Simulation summary

Al2PSb [R3m] was studied in r²SCAN, where its calculated band gap equals 0.8 eV.
CsCl-type CuZr (+2% biaxial (111) strain at constant perpendicular cell length) was studied in GGA-PBE, where its calculated band gap equals 0.0 eV.
Ag2CdGeSe4 [P1] was studied in PBE+D3(BJ), where its calculated band gap equals 0.0 eV.
HfMo2N3 [P63/mmc] was studied in WC, where its calculated band gap equals 0.0 eV.
LuScAl4O8 [C2/m] (at the lattice parameters of LuScFe4O8) was studied in GGA-PBEsol, where its calculated band gap equals 0.0 eV.
Within rev-vdW-DF2, BVSi2 [R3m] (at 8 GPa) is found to have a calculated band gap of 0.0 eV.
A nanosheet of hafnium disulfide was studied in HSE06@PBE, where its calculated band gap equals 2.1 eV.
HfSi7C8 [Pm] was studied in HSE06@PBE, where its calculated band gap equals 2.7 eV.
Within LDA, AgCuAuSn [F-43m] is found to have a calculated band gap of 0.0 eV.
Within r²SCAN, α-magnesium sulfate is found to have a calculated band gap of 6.5 eV.
Within HSE06@PBE, cubic double perovskite strontium zinc tungstate (at 4 GPa) is found to have a calculated band gap of 4.8 eV.
SnGe9 [Imm2] (at 4 GPa) was studied in r²SCAN+D3(BJ), where its calculated band gap equals 0.4 eV. When Ge0.9Sn0.1 (alloy, Fd-3m) is measured, the smallest direct gap is 0.53 eV (film, 59 nm, 82 K, photovoltage spectroscopy).
Ni3Cu3Sn2 [Pm] (at 6 GPa) was studied in revPBE, where its calculated band gap equals 0.0 eV.
Within HSE, CaGaSnH [P3m1] is found to have a calculated band gap of 0.6 eV.
Y4BiAsO4 [C2/m] (-4.5% [010] uniaxial strain, lateral dimensions fixed) was studied in GGA-PBEsol, where its calculated band gap equals 0.0 eV.
Within GGA-PBEsol, InGa4Al3N8 [Cm] (+2% uniaxial strain along [001]) is found to have a calculated band gap of 1.7 eV.